DFT results

Task: estimate the AM05 result for Ti2W3 (C2/m).
Answer: energy of formation -0.05 eV/atom

Q: What does GGA-PBE give for Ga₆NP₅ (C222) (+2.4% (001) biaxial strain)?
A: The hole mass (harmonic mean over directions) is 0.158 m_e, the energy relative to the unstrained cell is 9.381 meV/atom and the mean in-plane stress, positive in tension is 3.212 GPa.

Q: What does GGA-PBEsol give for Sr2ZrRuO6 (I4/m) (+3.6% uniaxial strain along [100], other dimensions held)?
A: The net moment is 0.20 μB/atom.

Q: What does GGA-PBE give for B₂O₆SnSr (R3̄) (at the lattice parameters of CaB₂SnO₆)?
A: The mean distance to the nearest neighbour is 1.551 Å and the mean distance from the Sr site to its 6 nearest neighbours is 2.462 Å.

Q: What does MACE-MPA-0 (machine-learned potential) give for Hg₂MgTe₃ (P3m1)?
A: The lowest optical phonon at the zone centre (negative if imaginary) is 22.96 cm⁻¹.

Task: estimate the LAK result for Nb4C3N (Pmm2) (remark: doubtful: it includes the strain energy of another functional's geometry).
Answer: energy relative to the Fmm2 order -0.930 meV/atom

Q: What does GGA-PBE give for an ultrathin sheet of In₂Te₃?
A: The work function is 5.38 eV.

Q: What does GGA-PBEsol give for WTi3O8 (C2/m) (remark: doubtful)?
A: The energy of formation is -2.82 eV/atom.

Task: estimate the GGA-PBEsol result for CoNi₂Si₈Ti (Cmmm).
Answer: volume 13.8 Å³/atom

Q: What does PET-OMat-S (machine-learned potential) give for Co₃Fe₂Ni₃ (P4̄m2) (+1% (001) biaxial strain)?
A: The energy relative to the unstrained cell is 1.235 meV/atom and the mean in-plane stress, positive in tension is 1.779 GPa.

Task: estimate the GGA-PBEsol result for AlGa₅N₆ (P3m1) (ε_biax = -1.5% in the (0001) plane, all other strains zero).
Answer: hole mass (harmonic mean over directions) 0.536 m_e, energy relative to the unstrained cell 7.796 meV/atom and mean in-plane stress, positive in tension -7.685 GPa

Task: estimate the r²SCAN result for YTaO4 (P-4m2).
Answer: calculated band gap 2.82 eV
In experiments on YTaO4 (P2/c), the optical gap is 5.1 eV (at an unstated temperature, from absorption and luminescence, on a powder).

Task: estimate the PW91 result for PdRuSi₂ (P2₁/m) (-1% (001) biaxial strain).
Answer: calculated band gap 0.00 eV

Q: What does SevenNet-l3i5 (machine-learned potential) give for AlAs₂B (R3m) (at the lattice parameters of GaBAs₂) (remark: without LO-TO splitting)?
A: The top optical phonon is 592 cm-1.

Q: What does PBE+D3 give for Cd₃O₅Si (P4/nmm) (+1% (001) biaxial strain)?
A: The mean electron mass is 0.24 m_e.

Q: What does GGA-PBE give for HgNa₂ (I4/mcm)?
A: The lowest optical phonon at the zone centre (negative if imaginary) is 32.01 cm⁻¹.

Q: What does PET-MAD-S 1.6 (machine-learned potential) give for wurtzite AlN (P63mc) (+1% uniaxial strain along [11-20])?
A: The energy relative to the unstrained cell is 1.085 meV/atom and the uniaxial stress, positive in tension is 3.269 GPa.

Q: What does r²SCAN give for TaTi₂W₃ (P3m1) (+1.6% (0001) biaxial strain)?
A: The volume is 16.7 Å³/atom.

Q: What does rev-vdW-DF2 give for Sn4SSe2Te (Pm)?
A: The density is 5.875 g/cm³, the mean distance to the nearest neighbour is 2.774 Å, the lattice constant a is 4.566 Å, the lattice constant b is 4.218 Å, the lattice constant c is 11.63 Å and the β of the conventional cell is 90.06 °.

Task: estimate the DFT-LDA result for In4TeSeS2 (P3m1) (remark: doubtful: it includes the strain energy of another functional's geometry).
Answer: energy of formation -0.45 eV/atom

Q: What does PET-OMAD-S (machine-learned potential) give for Hf2Zr3NbN6 (P3m1)?
A: The shear modulus (Hill average) is 144.2 GPa, the Young's modulus (Hill average) is 361.6 GPa, the elastic constant C11 is 446.4 GPa, the elastic constant C12 is 154.2 GPa, the elastic constant C13 is 136.8 GPa and the elastic constant C33 is 456.6 GPa.

Q: What does GGA-PBE give for SmMnCu4In (Pnma)?
A: The volume is 16.4 Å³/atom.

Task: estimate the r2SCAN+rVV10 result for Al₂HfO₆Sr (P4/mmm).
Answer: mean electron mass 0.59 m_e

Q: What does AM05 give for spinel MgO₄Rh₂?
A: The calculated smallest direct gap is 1.048 eV.